NaLa(SeO3)2 (P21/c): theory against experiment

Volume. Calculations give 14.71 Å³/atom with r²SCAN. Measurements give 14.64 Å³/atom (diffraction).